Computed values

Calculations on 3C-silicon carbide with SevenNet-0+D3(BJ) (machine-learned potential) yield a cell volume per atom of 10.3 Å³ per atom. Experiment gives it a volume of 10.35 Å³/atom (diffraction).

Calculations on NaLaTi2O6 in Amm2 with DFT (PBE) (remark: doubtful) yield a directional harmonic mean hole mass ⟨1/mh*⟩⁻¹ of 1.421 mₑ.

Calculations on GeSi7 in Cmm2 with GFN1-xTB (tight binding) yield a cell volume per atom of 23.4 Å³ per atom.

With DFT (PBE), we obtain for B3NP2 in Imm2 ((100) biaxial strain, ε = +3%) a directional harmonic mean hole mass ⟨1/mh*⟩⁻¹ of 0.297 mₑ.

With MACE-MPA-0 (machine-learned potential), we obtain for NbSbO5 in Cc a cell volume per atom of 12.4 Å³ per atom.

Calculations on HfTa3O8 in R-3 (at 3 GPa) with DFT (PBEsol) yield a cell volume per atom of 10.7 Å³ per atom.

Calculations on Ga2MnSi in Fm-3m (at the lattice parameters of Ni2MnSi) with DFT (PBEsol) yield a DOS near EF (about ±0.2 eV) of 0.792 states/eV per atom, an average vF of 4.154 10⁵ m/s, a spin polarization near the Fermi level of -9.18 %, an elastic stiffness constant C11 of 70.50 GPa, an elastic stiffness constant C12 of 367.2 GPa and an elastic stiffness constant C44 of 73.23 GPa.

Calculations on Hf2TiN3 in Immm with PET-OMat-S (machine-learned potential) yield a cell volume per atom of 11.1 Å³ per atom.

Calculations on PdCo2Pt3Ni2 in P4mm with DFT (PBEsol) yield a cell volume per atom of 12.9 Å³ per atom.

With r²SCAN+D3(BJ), we obtain for a two-dimensional (2D) nanosheet of gallium telluride a CBM depth below vacuum of 3.67 eV.

Calculations on Hg4TeSe3 in P-43m with PBEsol+D3 yield a cell volume per atom of 29.5 Å³ per atom.

Calculations on Ta3Nb2N5 in Amm2 (+1% biaxial strain in the (001) plane) with DFT (r2SCAN) yield a cell volume per atom of 11.0 Å³ per atom.

With HSE06@PBE, we obtain for wurtzite boron arsenide ((0001) biaxial strain, ε = +1.2%) a computed Eg (direct) of 2.688 eV. Measurements on unstrained BAs (F-43m) find a smallest direct gap of 4.12 eV (298 K, ellipsometry).

Calculations on rock-salt silver chloride in Fm-3m (initial symmetry P21/m) with DFT (PBE) yield an average high-frequency dielectric constant of 4.947, a direction-averaged n(0) of 2.224 and a birefringence (ne − no) of 0.000. Measurements on it find an electronic permittivity of 4 (table mostly at 300 K) and a refractive index of 1.98 (face centered cubic, at 10000 nm).

Calculations on SrMn2As2 in P-3m1 (FM) with hybrid DFT (HSE06) yield a total magnetic moment per atom of 1.77 μB/atom.

Calculations on ErSbO4 in I-4m2 with DFT (PBEsol) yield a mass per unit volume of 6.615 g cm⁻³, a mean distance to the closest neighbouring atom of 2.019 Å, an a-axis length of 3.995 Å, a unit-cell parameter c of 11.10 Å and a mean distance d_avg of the 6 nearest atoms from the Sb site of 2.012 Å.

Calculations on zinc sulfate in Pnma (+0.8% strain applied along the [010] axis) with HSE06@PBE yield a computed band gap Eg of 6.14 eV.

Calculations on MgZnSnO4 in Imma (+0.8% biaxial strain in the (001) plane) with rigid-ion Morse (force field) yield a strain energy per atom of 0.360 meV per atom and an average in-plane stress (tensile positive) of 0.591 GPa.

Calculations on WC-type vanadium nitride (at p = 9 GPa) with DFT (PBE) (remark: doubtful: it includes the strain energy of another functional's geometry) yield an enthalpy relative to the rock-salt phase of -200.8 meV per atom.

Calculations on InGa3O6 in Cm with HSE06@PBE yield a computed Eg (direct) of 3.315 eV. Experimentally, In0.5Ga1.5O3 (alloy, monoclinic beta-Ga2O3 type (dominant), C2/m) has a band gap of 4.55 eV (film).

With AM05, we obtain for LiNi3Cu3Ga in Amm2 a cell volume per atom of 11.2 Å³ per atom.

With DFT (LDA), we obtain for YGa2AlN4 in Pm a directional harmonic mean hole mass ⟨1/mh*⟩⁻¹ of 2.153 mₑ.

With DFT (r2SCAN), we obtain for trigonal potassium hexafluorogermanate a lowest optical-branch frequency at the BZ center (negative for an imaginary mode) of 86.07 cm⁻¹.

Calculations on lithium gallate in P41212 with SevenNet-0+D3(BJ) (machine-learned potential) yield a cell volume per atom of 11.3 Å³ per atom. Experiment gives LiGaO2 (Pna21) a volume of 10.75 Å³/atom (diffraction).

Calculations on chalcopyrite zinc silicon arsenide ((001) biaxial strain, ε = -3%) with DFT (PBE) yield a computed band gap Eg of 1.01 eV. Measurements on unstrained ZnSiAs2 (chalcopyrite, I-42d) find a band gap of 1.7 eV (298 K).

Calculations on TaTiSiGe in Pm with DFT (PBE) (remark: doubtful: it includes the strain energy of another functional's geometry) yield a heat of formation of -0.44 eV per atom.

With GLLB-SC, we obtain for Al4Sb3P in P-43m ((001) biaxial strain, ε = -3%) a computed Eg (direct) of 1.323 eV.

Calculations on NbVO4 in Pmn21 ([010] axis strained by +2.25%, remaining dimensions unchanged) with r²SCAN+rVV10 yield a total magnetic moment per atom of 0.33 μB/atom.

Calculations on B1 scandium nitride (+2% equibiaxial strain in (001), other strain components zero) with WC yield a computed band gap Eg of 0.00 eV. Experiment gives unstrained ScN (rock salt, Fm-3m) a band gap of 1.2 eV (ARPES).

With MACE-MPA-0 (machine-learned potential), we obtain for PbSn in R-3m ((10-10) biaxial strain, ε = +3%) a strain energy per atom of 7.168 meV per atom and an average in-plane stress (tensile positive) of 1.266 GPa.

With DFT (LDA), we obtain for Pb3ZrTi2O9 in Pmm2 (+1.5% biaxial strain in the (100) plane) (remark: doubtful) a directional harmonic mean hole mass ⟨1/mh*⟩⁻¹ of 0.487 mₑ.

With DFT (PBE), we obtain for lithium metagermanate in Cmc21 ((010) biaxial strain, ε = -0.5%) an electron effective mass m* of 0.53 mₑ.